DFT results

Measurements on unstrained BaTe (Fm-3m) find a volume of 42.62 Å³/atom (diffraction). According to LDA, rock-salt barium monotelluride ((110) biaxial strain, ε = +1%) has an average volume per atom of 41.1 Å³ per atom.
At the LDA level, ordered Ba₀.₅Sr₀.₅MoO₄ (I4̄) shows an average volume per atom of 14.8 Å³ per atom.
When unstrained BaSe (Fm-3m) is measured, the volume is 35.94 Å³/atom (diffraction). According to PET-MAD-S 1.6 (machine-learned potential), rock-salt BaSe (Fm-3m) (-1% uniaxial strain along [110]) has an average volume per atom of 36.4 Å³ per atom.
When V3Ir (Pm-3n) is measured, the volume is 13.70 Å³/atom (diffraction). According to r2SCAN, A15 V₃Ir has an average volume per atom of 13.4 Å³ per atom.
According to LDA, ordered Sc₀.₅Ga₀.₅N (P3m1) (at 10 GPa) has an average volume per atom of 11.8 Å³ per atom.
When BN (F-43m) is measured, the volume is 5.91 Å³/atom (diffraction). According to PBEsol, c-boron nitride has an average volume per atom of 5.9 Å³ per atom.
Measurements on PtAl2 (Fm-3m) at ambient pressure find a volume of 17.20 Å³/atom (diffraction). According to LDA, fluorite-type PtAl2 (Fm-3m) (at 4.5 GPa) has an average volume per atom of 16.3 Å³ per atom.
According to PBEsol, Al2AsSb (P-4m2) (+1.2% uniaxial strain along [001]) has an average volume per atom of 26.1 Å³ per atom.
At the LDA level, Lu1 O8 V2 Y1 (I4̄m2) shows an average volume per atom of 12.4 Å³ per atom.
At the PET-OMAD-S (machine-learned potential) level, ordered Al₀.₅In₀.₅P (P4̄m2) shows an average volume per atom of 22.8 Å³ per atom.
According to PBEsol, Ga2 N1 P1 (P3m1) has an average volume per atom of 15.5 Å³ per atom.
Experiment gives unstrained Na3OCl (Pm-3m) a volume of 18.18 Å³/atom (diffraction). At the optB86b-vdW level, cubic antiperovskite Na₃OCl ((001) biaxial strain, ε = +1.5%) shows an average volume per atom of 18.5 Å³ per atom.